Simulation summary

At the GGA-PBEsol level, hexagonal ErAgIn [#189] shows a formation energy from the elements of -0.40 eV atom⁻¹.

At the MACE-MPA-0 (machine-learned potential) level, rhombohedral Mg₂YTaO₆ [#146] (remark: without LO-TO splitting) shows an ω_max(Γ) of 728 cm^-1.

According to PET-OMat-S (machine-learned potential), hexagonal Co2Ge [P63/mmc] has an average volume per atom of 11.6 Å3/atom.

According to r²SCAN, NbPt [Pnma] has a lowest optical-branch frequency at the BZ center (negative for an imaginary mode) of 35.82 cm^-1.

According to r²SCAN, monoclinic CaSeF [#12] has a theoretical min. direct gap of 2.709 eV.

According to r²SCAN, Mo6Ru7 [R-3m] has a mass per unit volume of 11.03 g cm⁻³, a mean nearest-neighbour distance of 2.530 angstrom, a length of lattice vector a of 5.040 angstrom, a c of 26.34 angstrom and a mean radius of the first coordination shell around the ruthenium site of 2.694 angstrom.

At the r²SCAN level, Ni4Co2AuIn3 [Pm] (+1.5% biaxial strain in the (001) plane) shows a DOS within ~0.2 eV of E_F of 0.592 states/eV per atom, a spin polarization ratio near the Fermi energy of -24.55 % and a maximum atom-resolved spin moment of 2.096 μB.

At the r²SCAN level, Ba2YFe3O8 [P4/mmm] shows a length of lattice vector a of 3.911 angstrom, a c of 11.92 angstrom, a mass per unit volume of 6.002 g cm⁻³ and a mean nearest-neighbour distance of 2.092 angstrom. Measurements on it find a = 3.917, c = 11.825 Å (295 K, neutron powder diffraction).